Computed values

formula	symmetry	system	functional	mean atomic volume [Å3/atom]	lab value
La3Cu2Cd4	C2/m	-	HSE12	25.4	-
GaSbO4	Pnc2	-	DFT (PBEsol)	10.7	-
lithium tantalate (LiTaO3)	Pnma	at 3 gigapascals	DFT (r2SCAN)	9.6	LiTaO3 (R3c) at ambient pressure: volume 10.57 Å³/atom (293 K, diffraction)
PtNiGe2	Pm	-	DFT (r2SCAN)	14.9	-